Calculations on Lu<sub>3</sub>Bi<sub>3</sub>Al<sub>2</sub>N [Fmm2] with PET-MAD-S 1.6 (machine-learned potential) yield a wavenumber of the lowest-lying optical phonon at the Brillouin zone centre (negative if imaginary) of -44.86 1/cm.

With PBEsol+DMFT, we obtain for PdNi<sub>2</sub>B [Cmcm] a largest long-lived d-shell local moment in the paramagnetic state of 0.086 μ_B, an instantaneous d-shell moment (maximum over sites) of 1.033 μ_B and a mass enhancement m*/m of 1.374.

With PBEsol, we obtain for La2Si2O7 [P21] (remark: without LO-TO splitting) a highest optical phonon frequency at Γ of 924 1/cm.

With PBEsol+SOC, we obtain for B2 NiMn [Pm-3m] (ε_[001] = -2%, uniaxial) a N(E) within ~0.2 eV of E<sub>F</sub> of 0.737 states/eV per atom, a largest atomic spin magnetic moment of 3.418 μ_B and a largest single-atom μ<sub>orb</sub> (magnitude) of 0.045 μ_B.

Calculations on CoPtNi<sub>3</sub>Al<sub>5</sub> [I4/mmm] with OFR2 yield a net magnetic moment μ of 0.1 Bohr magnetons per atom.

Calculations on Nb<sub>2</sub>Cr<sub>2</sub>CN<sub>2</sub> [Imm2] with PBEsol (remark: doubtful) yield a N(E) within ~0.2 eV of E<sub>F</sub> of 0.592 states/eV per atom, a spin polarisation of the electronic states near the Fermi level of 22.93 % and a largest atomic spin magnetic moment of 1.698 μ_B.

Calculations on Ga<sub>2</sub>Si<sub>2</sub>O<sub>7</sub> [C2/m] with evGW0@r²SCAN yield a theoretical E<sub>gap</sub> of 6.8 eV.

With PBEsol, we obtain for Na<sub>2</sub>Bi<sub>2</sub>O<sub>2</sub>SSe [Cmm2] (Cmm2 configuration) (remark: doubtful: it relaxed to a cell whose proportions differ from the given one's by over 8%) a hole effective mass (harmonic mean over directions) of 1.147 m₀ and an energy per atom referenced to the P4mm atomic arrangement of 1.448 meV/atom.

With PBEsol, we obtain for In<sub>4</sub>AlP<sub>3</sub>As<sub>2</sub> [I-4m2] (remark: doubtful) a total (electronic + ionic) dielectric constant of 16.

With r2SCAN, we obtain for Mn<sub>3</sub>Cu [Pmmn] (cell parameters taken from Ni<sub>3</sub>Cu) (remark: doubtful) a net magnetic moment μ of 0.8 Bohr magnetons per atom.

With HISS, we obtain for C<sub>6</sub>FI<sub>2</sub>N<sub>3</sub>O<sub>6</sub> [C2] (at p = 2 GPa) (remark: doubtful) an electron effective mass m* of 4.53 m₀.

In experiments on unstrained Ag3AsO4 (P-43n), the volume is 14.31 Å³/atom (diffraction). Calculations on silver orthoarsenate (Ag<sub>3</sub>AsO<sub>4</sub>) [P-43n] (-1% equibiaxial strain in (001)) with r2SCAN yield an average volume per atom of 14 Å^3/atom.

With optPBE-vdW, we obtain for Ag<sub>5</sub>PdAl [P1] (at p = 8 GPa) a theoretical E<sub>gap</sub> of 0.0 eV.

With r2SCAN, we obtain for barium nitride (Ba<sub>3</sub>N<sub>2</sub>) [P-3m1] a N(E) within ~0.2 eV of E<sub>F</sub> of 0.630 states/eV per atom.

With PBEsol, we obtain for ZrMn<sub>2</sub>Pd<sub>9</sub> [P4/mmm] (ε_[100] = +2.4%, uniaxial) a net magnetic moment μ of 0.7 Bohr magnetons per atom.

Calculations on FePSe [P2<sub>1</sub>/c] (uniaxial strain ∥ [001]: +1.5%, transverse dimensions constant) with PBEsol (remark: doubtful: the gap is so narrow that the bands may be inverted) yield an electron effective mass m* of 1.94 m₀.